First-principles data

r2SCAN+U run on Co₂LaF₇ [P2₁/c] finished: atomic volume = 12 A^3/atom
r²SCAN run on Cr₂LaB₃ [P3̄m1] finished: atomic volume = 14 A^3/atom
r2SCAN+U run on Gd2CrTiO6 [P21/c] finished: atomic volume = 12 A^3/atom
r²SCAN run on InZn₂O₄ [C2/m] finished: atomic volume = 12 A^3/atom
r²SCAN run on HfO₂ [P4₂/nmc] finished: atomic volume = 11 A^3/atom [expt.: HfO2 (P21/c): volume = 11.53 Å³/atom (diffraction)]
r2SCAN+U run on BaMnO2 [P3121] finished: atomic volume = 18 A^3/atom
r²SCAN run on Ta₅TmLi [P4/nmm] finished: atomic volume = 20 A^3/atom
r²SCAN run on GaSi₂ [P3̄m1] finished: atomic volume = 18 A^3/atom
r2SCAN+rVV10 run on chalcopyrite ZnGeSb₂ [I4̄2d] finished: atomic volume = 28 A^3/atom
r²SCAN run on NiTiGe [R3m] finished: atomic volume = 14 A^3/atom
r2SCAN+rVV10 run on Mg₄Y₂C₃Se [P3̄m1] finished: atomic volume = 16 A^3/atom
r²SCAN run on AgHf₂O₆B [C2/c] finished: atomic volume = 11 A^3/atom